Computed values

## CuGa7 (Fm-3m)
PBEsol results
theoretical density: 6.953 g/cm³
average nearest-neighbour interatomic distance: 2.856 Å
cell length a: 8.077 Å
mean distance between the copper site and the 12 closest atoms: 2.856 Å

## marcasite iron ditelluride, P = 1.5 GPa
HSE06 results
computed band gap: 1.11 eV
measured: FeTe2 (Pnnm) at ambient pressure: band gap = 0.92 eV (thermal gap)

## Ag₄SiGeSe₆ (Cm)
MACE-MPA-0 (machine-learned potential) results
formation energy: -0.23 eV per atom

## Ge2LaNbO6 (R3)
r2SCAN+rVV10 results
remark: without LO-TO splitting
top zone-centre optical mode: 706 cm⁻¹

## Rb₂KCu₃Cl₆ (C2/m)
HSE06+BSE results
electron–hole binding energy of the lowest direct excitonic state: 2.607 eV

## hafnium ditelluride (P6₃mc)
optPBE-vdW results
lowest zone-center optical phonon frequency (negative if imaginary): 13.67 cm⁻¹

## Al₅Bi₂AsSe₃ (Pmm2)
PBEsol results
isotropic aggregate V_P: 3.468 km/s
S-wave velocity of the polycrystalline material: 1.952 km/s
Debye temperature from elastic constants: 213.2 K

## CsMgBeBr₅ (P1)
PET-MAD-S 1.6 (machine-learned potential) results
bulk modulus: 9 GPa

## SrSnTe₂ (R-3m)
PET-OMat-S (machine-learned potential) results
formation energy: -0.98 eV per atom

## ordered In₀.₅Ga₀.₅S (C2/c)
r²SCAN results
cell volume per atom: 24.8 Å³/atom

## LaCuAgGe₂ (I-4m2)
PBEsol results
intrinsic resistivity at 300 K: 15.7 uOhm cm

## Ga4B3P7 (R3m)
r²SCAN results
lowest zone-center optical phonon frequency (negative if imaginary): 59.28 cm⁻¹
directionally averaged lattice thermal conductivity κ_L at 300 K: 32.99 W/m-K
basal-plane (⊥ c) lattice thermal conductivity at T = 300 K: 35.18 W/m-K
c-axis component of the lattice thermal conductivity tensor at 300 K: 28.61 W/m-K
directionally averaged lattice thermal conductivity at 300 K without isotope scattering: 35.08 W/m-K

## Na2CaGeCl6 (R3)
r²SCAN results
cell length a: 6.927 Å
lattice constant c: 18.55 Å
theoretical density: 2.400 g/cm³
average nearest-neighbour interatomic distance: 2.702 Å
shortest bond length from Ge to its first coordination sphere: 2.680 Å
first-shell Ge bond distance (max.): 2.694 Å

## Al₃AsSb₂ (I-4m2), [001] axis strained by +3%, remaining dimensions unchanged
HSE06 results
computed minimum direct band gap: 1.516 eV

## LaInSe₂ (Amm2)
PBEsol results
theoretical density: 6.709 g/cm³
average nearest-neighbour interatomic distance: 2.843 Å
cell length a: 4.412 Å
b lattice parameter: 4.115 Å
lattice constant c: 11.22 Å
avg. 1NN shell distance (Se site): 3.031 Å

## Ba₂Sc₂P₂N (I4/mmm)
SevenNet-l3i5 (machine-learned potential) results
formation energy: -1.40 eV per atom

## rutile germania (P4₂/mnm), (110) plane strained biaxially by +1%
r²SCAN results
strain perpendicular to the (110) plane: -0.333 %

## ordered K₀.₂Na₀.₈Cl (R-3m)
AM05 results
cell volume per atom: 24.6 Å³/atom

## RbMg4Sb3 (P4/mmm), at 2 GPa
HSE06 results
computed band gap: 1.14 eV

## CaTi₂Ir₂ (I4/mmm)
rSCAN results
cell volume per atom: 19.4 Å³/atom

## ScGaAl₂N₄ (P3m1)
PBEsol results
static dielectric constant κ: 10.7

## LaCuO3 (Ama2)
r²SCAN results
lowest zone-center optical phonon frequency (negative if imaginary): 109.8 cm⁻¹

## NbVMo4 (Cmmm)
optB88-vdW results
average DOS within approximately ±0.2 eV of the Fermi level: 0.552 states/eV per atom

## zinc cyanamide (I-42d), uniaxially strained by -1% along [110]
r²SCAN results
cell volume per atom: 13.0 Å³/atom
measured: unstrained ZnCN2 (I-42d): volume = 13.16 Å³/atom (293 K, diffraction)